First-principles data

GeSnC in No. 156 | r2SCAN meta-GGA | volumetric mass density 5.365 g/cm3 | average distance from each atom to its closest neighbor 2.214 Å | cell parameter a 3.937 Å | lattice constant c 9.375 Å | Sn-site bond distance averaged over the first neighbor shell 2.493 Å
GeSi2C3 in No. 186 | DFT (PBEsol) | volumetric mass density 4.205 g/cm3 | average distance from each atom to its closest neighbor 1.897 Å | cell parameter a 3.129 Å | lattice constant c 15.35 Å | avg. NN distance at the Ge site (4 neighbors) 1.950 Å
α-SnO, initial space group P4/nmm | rev-vdW-DF2 | volumetric mass density 6.243 g/cm3 | average distance from each atom to its closest neighbor 2.246 Å | cell parameter a 3.846 Å | lattice constant c 4.845 Å | minimum nearest-neighbour distance for Sn 2.246 Å; vs experimental value: density 6.45 g/cm³ (given as specific gravity), a = 3.79, c = 4.83 Å (romarchite)
Ba2PbTi3O9 in No. 164 | r2SCAN meta-GGA | volumetric mass density 6.783 g/cm3 | average distance from each atom to its closest neighbor 2.149 Å | cell parameter a 5.621 Å | lattice constant c 6.883 Å | avg. NN distance at the Pb site (12 neighbors) 2.805 Å
cubic SrRuO3, pressurized to 5 GPa | DFT (PBEsol) | volumetric mass density 6.776 g/cm3 | average distance from each atom to its closest neighbor 2.096 Å | minimum nearest-neighbour distance for Ru 1.935 Å; vs experimental value: SrRuO3 (orthorhombic, Pnma) at ambient pressure: density 6.484 g/cm³
hcp Hf | DFT (PBE) | volumetric mass density 13.20 g/cm3 | average distance from each atom to its closest neighbor 3.133 Å | cell parameter a 3.201 Å | lattice constant c 5.060 Å | avg. NN distance at the Hf site (12 neighbors) 3.167 Å; vs experimental value: density 13.1 g/cm³ (hex), a = 3.19 Å (experimental value quoted from Kittel and Donohue)
LiHP2O6 in No. 155 | PBE+D3(BJ) | volumetric mass density 4.068 g/cm3 | average distance from each atom to its closest neighbor 1.644 Å | cell parameter a 4.451 Å | lattice constant c 11.84 Å | avg. NN distance at the P site (3 neighbors) 1.675 Å
In3AlSb4 in No. 8, ordered Cm structure with 33% unlike-atom pairs | r2SCAN meta-GGA | volumetric mass density 5.290 g/cm3 | average distance from each atom to its closest neighbor 2.763 Å | cell parameter a 29.92 Å | unit cell dimension b 4.576 Å | lattice constant c 7.901 Å | angle β between the conventional lattice vectors a and c 94.96 °
Ni4GeSi3 in No. 36 | DFT (PBEsol) | volumetric mass density 6.674 g/cm3 | average distance from each atom to its closest neighbor 2.280 Å | cell parameter a 6.797 Å | unit cell dimension b 11.18 Å | lattice constant c 5.127 Å | avg. NN distance at the Ni site (10 neighbors) 2.485 Å
Pb3HfSn2O9 in No. 65 | r2SCAN meta-GGA | volumetric mass density 9.528 g/cm3 | average distance from each atom to its closest neighbor 2.189 Å | cell parameter a 5.781 Å | unit cell dimension b 17.36 Å | lattice constant c 4.105 Å | avg. NN distance at the Sn site (6 neighbors) 2.044 Å
ZnPbSe2 in P4mm | r2SCAN meta-GGA | volumetric mass density 6.716 g/cm3 | average distance from each atom to its closest neighbor 2.657 Å | cell parameter a 5.079 Å | lattice constant c 4.127 Å | avg. NN distance at the Se site (2 neighbors) 2.540 Å
Cs2CuYCl6 in No. 225 | DFT (PBEsol) | volumetric mass density 3.884 g/cm3 | average distance from each atom to its closest neighbor 2.745 Å | cell parameter a 10.26 Å | avg. NN distance at the Y site (6 neighbors) 2.617 Å